| Compound | Symmetry | System | Theory | Computed smallest direct gap [eV] | observed |
|---|---|---|---|---|---|
| CuBSe2 | Pna21 | (010) surface, 11.0 Å film | DFT (r2SCAN) | 1.928 | - |
| LiLuTe<sub>2</sub> | P-3m1, No. 164 | - | HSEsol | 2.661 | - |
| Tl2ZnSnSe4 | I-42m | (100) surface, 4.0 Å film | hybrid DFT (HSE06) | 1.598 | - |
| LiBa2AlS4 | P21/m | - | HSE03 | 3.156 | - |
| tetragonal YOCl | P4/nmm | (100) surface, 9.7 Å film | DFT (r2SCAN) | 5.257 | - |
| Cd<sub>4</sub>HgTe<sub>5</sub> | Cm, No. 8 | - | vdW-DF3-opt2 | 0.198 | Cd4HgTe5 (alloy, F-43m): band gap = 1.05 eV (300 K, optical transmission) |
| ZrOTe | P4/nmm, No. 129 | 2D sheet, 1 layer | r2SCAN+D3(BJ) | 1.263 | - |
| Cd2SeTe | I-42d | - | DFT-PBEsol | 0.502 | - |
| In<sub>4</sub>AlP<sub>2</sub>Sb<sub>3</sub> | Cm, No. 8 | (010) facet, 4.4 Å film | EV93 | 1.673 | - |
| TlCl | Fm-3m, No. 225 | (001) facet, 12.7 Å film | hybrid DFT (HSE06) | 3.927 | bulk TlCl (CsCl structure, Pm-3m): smallest direct gap = 3.41 eV (4.2 K, X6+ to X6-) |
| In2GaAsSb2 | I-4m2 | (100) surface, 11.0 Å film | DFT-PBEsol | 0.416 | - |
| rocksalt LiI | - | - | hybrid DFT (HSE06) | 5.337 | band gap = 5.9 eV |